DFT results

HgNa$_2$SiS$_2$Se$_2$ (Fmm2) was studied in PET-MAD-S 1.6+D3(BJ) (machine-learned potential), where its mean atomic volume equals 25.8 A^3/atom.
Within HISS, RhTeS$_2$ (C2/m) ((001) plane strained biaxially by +0.8%) is found to have a mean atomic volume of 21.0 A^3/atom.
Within GFN1-xTB (tight binding), Ga4P3Bi (R3m) is found to have a mean atomic volume of 25.8 A^3/atom.
Within AM05, AlBN$_2$ (R3m) is found to have a mean atomic volume of 8.2 A^3/atom.
Within r2SCAN meta-GGA, ordered CuIn$_{0.5}$Al$_{0.5}$Se$_2$ (I$\bar{4}$2m) is found to have a mean atomic volume of 23.0 A^3/atom.
Within r2SCAN meta-GGA, SrB2C2 (P4/mbm) is found to have a mean atomic volume of 11.9 A^3/atom.
As measured, Cu3AsS4 (Pmn21) has a volume of 18.37 Å³/atom (diffraction). Cu$_3$AsS$_4$ (P$\bar{4}$3m) was studied in r2SCAN meta-GGA, where its mean atomic volume equals 18.2 A^3/atom.
Within r2SCANh, In2Ga2AlAs5 (Imm2) is found to have a mean atomic volume of 24.7 A^3/atom.